1. Er2Fe17C in #12: PBE volume 13 Å³ per atom
2. ordered WHfSe3.5Te0.5 in #156: PBE+D3(BJ) density of states within about 0.4 eV of the Fermi level 0.264 states/eV per atom
3. PdPtGe in #38, strained +3.6% in shear between [010] and [001]: PW91 computed band gap 0.0 eV
4. ordered Mg0.5Hg0.5Se0.5Te0.5 in #156: PBEsol (remark: without LO-TO splitting) top optical phonon 280 cm⁻¹
5. Zr7C3N4 in #12, +1.6% biaxial strain in (001), no Poisson relaxation: MACE-MPA-0 (machine-learned potential) energy relative to the unstrained cell 12.05 meV/atom, mean in-plane stress, positive in tension 9.177 GPa
6. 8H-ZnS, external pressure of 8 GPa: SevenNet-0+D3(BJ) (machine-learned potential) volume 18 Å³ per atom [measured: ZnS (8-layer polytype, P63mc) at ambient pressure: volume = 19.71 Å³/atom (diffraction)]
7. Ge5Si in #156: PBEsol computed smallest direct gap 0.299 eV
8. Pt2Pd2GeSi3 in Pm: PBE density of states within about 0.2 eV of the Fermi level 0.267 states/eV per atom
9. AsSbSeTe2 in #11: PET-OMAD-S+D3(BJ) (machine-learned potential) lowest optical phonon at the zone centre (negative if imaginary) 53.55 cm⁻¹
10. KLaHf2O6 in #121: HSE06@PBE (remark: doubtful) computed band gap 6.0 eV
11. ScFe4Ag2In2 in #194: PBE lattice constant a 4.475 Å, lattice constant c 18.21 Å
12. Pt2NCl in #115: MACE-MPA-0 (machine-learned potential) elastic constant C44 15.75 GPa, Poisson's ratio (Hill average) 0.415, longitudinal speed of sound in a polycrystal 3.249 km/s, transverse speed of sound in a polycrystal 1.238 km/s, elastic Debye temperature 166.0 K
13. CeZr in #166, +0.5% biaxial strain parallel to (0001): PBEsol strain normal to the (0001) plane -0.394 %
14. ordered GaTe0.5Se0.25S0.25 in #156: PET-OMat-S+D3(BJ) (machine-learned potential) lowest optical phonon at the zone centre (negative if imaginary) 17.41 cm⁻¹
15. CoGaAl in #216: SevenNet-l3i5 (machine-learned potential) energy of formation -0.3 eV per atom
16. TaSi7C8 in #160, +0.8% strain applied along the [0001] axis: GFN1-xTB (tight binding) (remark: doubtful: the average over energy may be far from the value at the Fermi level itself, and can even change the other way) density of states within about 0.4 eV of the Fermi level 0.155 states/eV per atom
17. Ge6SSe3Te2 in Pm: PBEsol density 5.816 g/cm³, mean distance to the nearest neighbour 2.684 Å, lattice constant a 6.901 Å, lattice constant b 3.978 Å, lattice constant c 9.984 Å, β of the conventional cell 90.19 °
18. CuCrS2 in #160: r2SCAN lattice constant a 3.512 Å, lattice constant c 18.34 Å, density 4.568 g/cm³, mean distance to the nearest neighbour 2.281 Å, shortest distance from S to its first shell of neighbours 2.187 Å, longest distance from S to its first shell of neighbours 2.495 Å [measured: a = 3.47, c = 18.632 Å (trigonal layered R3m, ceramic, 300 K, powder XRD)]
19. HfSn2SSe5, freestanding sheet, biaxially strained in plane by -0.75%: PBEsol energy relative to the unstrained cell 1.232 meV/atom, mean in-plane stress, positive in tension -0.612 N/m
20. FeCl2 in C2/m: revPBE (remark: not the ground state) largest spin moment on one atom 3.508 μB [measured: FeCl2 (hexagonal, R-3m): ordered moment = 4.4 μB (for Fe, neutron diffraction)]
21. BaSrCd4As4 in P-3m1, at 2 GPa: PET-OMat-S+D3(BJ) (machine-learned potential) volume 25 Å³ per atom
22. PbHf3Se8 in Cmmm, +1.5% uniaxial strain along [010], other dimensions held: RPBE (remark: doubtful) density of states within about 0.4 eV of the Fermi level 0.443 states/eV per atom
23. Na4CuPdF8 in #2, +1.6% biaxial strain parallel to (100): HSE06 largest spin moment on one atom 0.815 μB
24. CaZn3O4 in Amm2, +1% biaxial strain in the (010) plane: mBJ hole mass (harmonic mean over directions) 1.483 m_e